Calculated properties

Compound; Symmetry; Case; Functional; Magnetic moment [μB/atom]; measured
Mn₄NiAl₅ intermetallic; P4/mmm, #123; biaxially strained by +1% in the (100) plane; DFT (r2SCAN); 1.08; unstrained Ni0.2Mn0.8Al (alloy, Pm-3m): saturation moment per atom = 0.62 μB (4 K, vibrating sample magnetometry)
MnSrTeO₆; P312, #149; -; TASK; 0.33; -